Computed values

Task: estimate the HSE06@PBE result for rock-salt zinc oxide (Fm-3m) (+4.5% isotropic strain within the (001) plane).
Answer: calculated smallest direct gap 3.018 eV
As measured, unstrained ZnO (P63mc) has a band gap of 3.4 eV.

Task: estimate the DFT-LDA result for Sn3Si7 (R3m).
Answer: volume 23.2 Å³ per atom

Q: What does DFT-LDA give for GeGa2S4 (R-3m) (at 8 GPa)?
A: The volume is 16.4 Å³ per atom.

Task: estimate the GGA-PBEsol result for orthorhombic Sn2GaCuO6 (Pmm2) (at the lattice parameters of CuInSn2O6).
Answer: DOS within ~0.2 eV of E_F 0.247 states/eV per atom, spin polarisation of the electronic states near the Fermi level -78.27 % and maximum local spin moment 0.235 Bohr magnetons

Task: estimate the GLLB-SC result for spinel CdAl2O4 (Fd-3m) (+1.6% uniaxial strain along [001]) (remark: doubtful).
Answer: reciprocal of the direction-averaged inverse hole effective mass 0.903 m_0

Q: What does PW91 give for Pt2Si (P-62m) (+1.2% biaxial strain in the (0001) plane)?
A: The calculated E_gap is 0.00 eV.

Q: What does GGA-PBEsol give for monoclinic Sn3VS8 (P2/m) (-0.8% [010] uniaxial strain)?
A: The DOS within ~0.4 eV of E_F is 0.327 states/eV per atom, the spin polarisation of the electronic states near the Fermi level is 44.43 % and the maximum local spin moment is 0.701 Bohr magnetons.

Q: What does GGA-PBE give for cubic Cu3Ti4YO12 (Im-3) (+1.6% axial strain along [111] at fixed cross-section)?
A: The DOS within ~0.4 eV of E_F is 0.200 states/eV per atom, the maximum local spin moment is 0.425 Bohr magnetons, the strain energy is 2.409 meV atom⁻¹ and the uniaxial stress σ (positive in tension) is 5.045 GPa.

Q: What does MACE-MPA-0 (machine-learned potential) give for cubic AlFe2W (Fm-3m) (remark: not the ground state)?
A: The Hill shear modulus is 105.4 GPa, the modulus of elasticity (Hill average) is 275.8 GPa, the elastic stiffness c11 is 334.0 GPa, the elastic stiffness c12 is 193.6 GPa, the elastic stiffness c44 is 138.4 GPa and the ν_H is 0.309.

Task: estimate the GGA-PBEsol result for monoclinic VTaO5 (Pm) (4.5 GPa).
Answer: calculated smallest direct gap 1.281 eV

Q: What does GGA-PBE give for orthorhombic Sn4Au (Ccce) (at the lattice parameters of IrSn4) (remark: doubtful)?
A: The DOS within ~0.2 eV of E_F is 0.383 states/eV per atom.

Q: What does r²SCAN+D3(BJ) give for Sb4S3Se3 (P21/m) (-0.5% biaxial strain in the (001) plane)?
A: The reciprocal of the direction-averaged inverse hole effective mass is 0.769 m_0, the strain energy is 0.366 meV atom⁻¹ and the average in-plane normal stress (+ tensile, − compressive) is -0.407 GPa.

Q: What does GGA-PBEsol give for rhombohedral GaZnYO4 (R3m) ((10-10)-plane biaxial strain: +1.6%, cell clamped out of plane)?
A: The mean nearest-neighbour (NN) spacing is 2.003 Å, the shortest Zn–neighbor distance in the first coordination shell is 1.988 Å and the largest Zn–ligand distance in the first coordination shell is 2.062 Å.

Q: What does HSE give for tetragonal NbScBa2O6 (P4/mmm) (+3% axial strain along [110] at fixed cross-section)?
A: The calculated smallest direct gap is 1.795 eV.

Q: What does PET-MAD-S 1.6 (machine-learned potential) give for orthorhombic Zr2SnBaO6 (Pmm2) (-1% isotropic strain within the (001) plane)?
A: The strain energy is 2.265 meV atom⁻¹ and the average in-plane normal stress (+ tensile, − compressive) is -2.369 GPa.

Task: estimate the GGA-PBEsol result for rhombohedral gallium phosphide (R-3m) (remark: doubtful).
Answer: relative permittivity ε_r (electronic contribution, averaged over directions) 12.63 and long-wavelength index of refraction (isotropic average) 3.554
In the lab, GaP (F-43m) shows a refractive index of 3.31 (visible). In the lab, GaP (zincblende, F-43m) shows an electronic permittivity of 9.09 (300 K).